DFT results

Sr2CdI6 (space group P-31m), P = 4.5 GPa | HSE06+D3 (remark: without LO-TO splitting) | highest Γ-point phonon frequency 168 cm^-1
BaPt2Zn2 (space group I4/mmm) | r2SCAN meta-GGA (remark: without LO-TO splitting) | highest Γ-point phonon frequency 169 cm^-1
LaHCl2 (space group R3m) | optB88-vdW (remark: without LO-TO splitting) | highest Γ-point phonon frequency 1095 cm^-1
VTi3C4 (space group I4/mmm) | GFN1-xTB (tight binding) (remark: without LO-TO splitting) | highest Γ-point phonon frequency 564 cm^-1
RbCuC2 (space group P4/mmm) | r2SCAN meta-GGA (remark: without LO-TO splitting) | highest Γ-point phonon frequency 1988 cm^-1; vs experimental value: RbCuC2 (P42/mmc): highest zone-centre phonon = 1949 cm⁻¹ (powder, FT-Raman)
LaInSi2 (space group P-3m1) | GGA-PBEsol (remark: without LO-TO splitting) | highest Γ-point phonon frequency 311 cm^-1
ordered MgS0.5Te0.5 (space group P3m1) | GGA-PBEsol (remark: without LO-TO splitting) | highest Γ-point phonon frequency 344 cm^-1
TiTaAl2 (space group P2/m) | PET-OMat-S (machine-learned potential) (remark: without LO-TO splitting) | highest Γ-point phonon frequency 320 cm^-1